Computed values

crystal; symmetry; case; method; remark; result; measured
CrN; P6₃/mmc; -1% [11̄00] uniaxial strain; r²SCAN; -; volume 8.0 Å³/atom; unstrained CrN (Fm-3m): volume = 8.92 Å³/atom (diffraction)
O₁₁Sb₄Ta₂; P1̄; +3% (001) biaxial strain; GGA-PBEsol; -; "directional harmonic mean hole mass ⟨1/mh*⟩⁻¹ 2.510 mₑ; strain-induced change in total energy 11.79 meV per atom; ⟨σ∥⟩ (tension positive) 4.010 GPa"; -
PdTe₂; P3̄m1; -; r²SCAN+SOC; -; "average DOS within approximately ±0.2 eV of the Fermi level 0.476 states/eV per atom; average vF 5.928 10⁵ m/s"; -
H₆K₂LiMn; P3̄m1; -; GW (G₀W₀@r²SCAN); -; calculated Eg 2.50 eV; -
CoCu₂; P3̄m1; -; GGA-PBEsol; -; net spin moment 0.49 μ_B/atom; -
Ga₅In₂P₅Sb₂; R3m; -; r²SCAN; -; "unit-cell parameter a 4.086 Å; c-axis lattice parameter 70.18 Å; mass density 4.795 g/cm^3; average nearest-neighbor distance 2.435 Å; shortest In–neighbor distance in the first coordination shell 2.526 Å; maximum first-shell bond length around indium 2.823 Å"; -
Al₈As₄GaInSb₆; Pm; -; PET-MAD-S 1.6 (machine-learned potential); -; enthalpy of formation -0.35 eV atom⁻¹; -
GeLuPt₃; P4mm; -; MACE-MPA-0 (machine-learned potential); -; volume 19.0 Å³/atom; -
MnNa₂Se₄Si; P4̄; -; GGA-PBEsol; -; enthalpy of formation -0.67 eV atom⁻¹; -
CuPd₂Pt; P4/mmm; -; LDA; without LO-TO splitting; highest optical phonon frequency at Γ 249 cm^-1; -
Cd₂O₈Pd₂Pt; C2/m; -; HSE; -; calculated Eg 2.55 eV; -
Cu₅Lu; P6/mmm; -; PET-OMat-S (machine-learned potential); -; "C44 40.67 GPa; isotropic Poisson ratio (VRH) 0.328; vL (polycrystal) 4.305 km s⁻¹; transverse acoustic velocity vT in polycrystalline form 2.179 km s⁻¹; elastic Debye temperature θD 298.3 K"; -